Calculated properties

Crystal & Space group & Functional & Remark & Result & observed \\
\hline
Fe2TiO4 & Imma & LAK & - & spin moment per Fe atom 3.60 Bohr magnetons & Fe2TiO4 (phase not stated): ordered moment 4.2 μB (for Fe, 4.2 K) \\
magnesium ferrite (MgFe$_{2}$O$_{4}$) & No. 74 & vdW-DF2 & - & spin moment per Fe atom 3.46 Bohr magnetons & MgFe2O4 (spinel, Fd-3m): ordered moment 2.48 μB (for Fe, Fe3+ on octahedral B site, 14 mol% Mg on A sites, neutron diffraction) \\
diiron arsenide (Fe$_{2}$As) & No. 129 & LAK & - & spin moment per Fe atom 3.12 Bohr magnetons & ordered moment 2.05 μB (for Fe, 290 K, Fe II site) \\
Tb3Fe5O12 & Ia-3d & vdW-DF3-opt2 & 4f moments left out & spin moment per Fe atom 3.48 Bohr magnetons & - \\
θ-iron carbide & - & r²SCANh & - & spin moment per Fe atom 2.78 Bohr magnetons & - \\
RbFeMo2O8 & P-3m1 & vdW-DF3-opt2 & - & spin moment per Fe atom 3.75 Bohr magnetons & RbFeMo2O8 (P-3): ordered moment 3.9 μB (for Fe, 2 K, neutron diffraction) \\
PbFeO(BO3) & Pnma & r²SCAN+U & - & spin moment per Fe atom 3.95 Bohr magnetons & - \\
Fe$_{4}$O$_{5}$ & No. 63 & LDA & - & spin moment per Fe atom 3.07 Bohr magnetons; spin moment per O atom 0.04 Bohr magnetons & - \\
marcasite iron ditelluride & No. 58 & r²SCAN+D3 & - & spin moment per Fe atom 0.00 Bohr magnetons & - \\
ilmenite ferrous titanate & - & PBE+U & - & spin moment per Fe atom 3.38 Bohr magnetons & ordered moment 4 μB (for Fe, approximate, neutron diffraction) \\
o-FeLuO$_{3}$ & - & AM05 & - & spin moment per Fe atom 3.44 Bohr magnetons & FeLuO3 (P63cm): ordered moment 2.84 μB (for Fe, at 6 K, by neutron diffraction, on a bulk sol-gel sample) \\
B20 FeGe & P213 & RPBE & - & spin moment per Fe atom 1.23 Bohr magnetons & ordered moment 1 μB (cubic B20, for Fe, quoted from earlier work) \\
copper iron selenide (CuFeSe$_{2}$) & No. 111 & PBE+D3 & D3 may have made this false & spin moment per Fe atom 2.62 Bohr magnetons & - \\
kagome Fe3Sn2 & R-3m & r²SCANh & - & spin moment per Fe atom 2.95 Bohr magnetons & ordered moment 2.02 μB (rhombohedral, for Fe, 4.2 K) \\
schafarzikite (FeSb$_{2}$O$_{4}$) & - & revPBE+D3 & D3 may have made this false & spin moment per Fe atom 3.37 Bohr magnetons & ordered moment 3.8 μB (for Fe, 4.2 K, neutron powder diffraction) \\
Fe$_{2}$BP$_{3}$O$_{12}$ & No. 176 & LDA & - & spin moment per Fe atom 3.66 Bohr magnetons & - \\
DyFeO$_{3}$ orthoferrite & - & HSEsol & 4f moments left out & spin moment per Fe atom 3.95 Bohr magnetons & - \\
orthorhombic yttrium orthoferrite & - & PBE0 & - & spin moment per Fe atom 3.98 Bohr magnetons & - \\
spinel V$_{2}$FeO$_{4}$ & - & BEEF-vdW & - & spin moment per Fe atom 3.24 Bohr magnetons; spin moment per V atom 1.58 Bohr magnetons & ordered moment 0.85 μB (spinel, for V) \\
gamma′-tetrairon nitride & No. 221 & r²SCAN+D4 & - & spin moment per Fe atom 3.11 Bohr magnetons & ordered moment 3 μB (perovskite type, for Fe, Fe(e) site) \\
potassium ferrite (KFeO$_{2}$) & No. 61 & PBE & - & spin moment per Fe atom 3.20 Bohr magnetons & ordered moment 3.91 μB (for Fe) \\
beta-FeB & Pnma & rVV10 & - & spin moment per Fe atom 1.18 Bohr magnetons & ordered moment 1.1 μB (for Fe, 4 K, magnetisation) \\
L12 Pd$_{3}$Fe & - & r²SCANh & - & spin moment per Fe atom 3.75 Bohr magnetons; spin moment per Pd atom 0.37 Bohr magnetons & ordered moment 2.73 μB (ordered AuCu3 type, for Fe), ordered moment 0.5 μB (Cu3Au type, for Pd) \\
yttrium iron garnet (YIG) & - & HSE06 & - & spin moment per Fe atom 4.02 Bohr magnetons & ordered moment 3.75 μB (garnet, for Fe, octahedral (a) site, polarized neutron diffraction) \\